Calculations on rock-salt PbSe (space group Fm-3m, No. 225) with AM05 (remark: without LO-TO splitting) yield a highest zone-center phonon of 43 cm⁻¹. When it is measured, the zone-centre TO phonon is 5.5 meV, or 44.4 cm⁻¹ (rock-salt).

Calculations on ilmenite-type CoTiO<sub>3</sub> with PET-OMat, harmonic, on a structure that the potential relaxed and DFT didn't (remark: without LO-TO splitting) yield a highest zone-center phonon of 668 cm⁻¹. In experiments on it, the highest zone-centre phonon is 693 cm⁻¹ (ilmenite, single crystal, 300 K, polarized Raman scattering).

Calculations on delafossite LaCuO<sub>2</sub> (space group R-3m, No. 166) with LAK (remark: without LO-TO splitting) yield a highest zone-center phonon of 628 cm⁻¹. In the lab, it shows a highest zone-centre phonon of 652 cm⁻¹ (3-layer polytype, powder, Raman).

With DFT-LDA, we obtain for rock-salt SnTe (space group Fm-3m) (remark: without LO-TO splitting) a highest zone-center phonon of 34 cm⁻¹. Experimentally, it has a zone-centre TO phonon of 3.2 meV, or 25.8 cm⁻¹ (rock salt, 4 K).

With OFR2, we obtain for Nb<sub>2</sub>AlC MAX phase (remark: without LO-TO splitting) a highest zone-center phonon of 635 cm⁻¹.

With r²SCAN0, we obtain for anatase TiO2 (space group I41/amd) (remark: without LO-TO splitting) a highest zone-center phonon of 658 cm⁻¹. In the lab, TiO2 (I41/amd) shows a highest zone-centre phonon of 639 cm⁻¹ (anatase, powder, Raman).

With rVV10, we obtain for B1 NaF (remark: without LO-TO splitting) a highest zone-center phonon of 255 cm⁻¹. As measured, it has a highest zone-centre phonon of 250.5 cm⁻¹.

Calculations on cadmoselite (CdSe) with rev-vdW-DF2 (remark: without LO-TO splitting) yield a highest zone-center phonon of 179 cm⁻¹.

With r²SCAN0, we obtain for pyrochlore Y2Ti2O7 (space group Fd-3m) (remark: without LO-TO splitting) a highest zone-center phonon of 821 cm⁻¹.

With r²SCAN+D3, we obtain for LiV<sub>3</sub>O<sub>8</sub> (space group P2<sub>1</sub>/m, No. 11) (remark: without LO-TO splitting) a highest zone-center phonon of 1068 cm⁻¹.

Calculations on NaCl-type SrSe with BLYP (remark: without LO-TO splitting) yield a highest zone-center phonon of 117 cm⁻¹. Measurements on it find a zone-centre TO phonon of 141 cm⁻¹.

Calculations on monteponite (CdO) with revTPSS (remark: without LO-TO splitting) yield a highest zone-center phonon of 268 cm⁻¹. Experimentally, it has a highest zone-centre phonon of 262 cm⁻¹ (rocksalt, infrared measurements).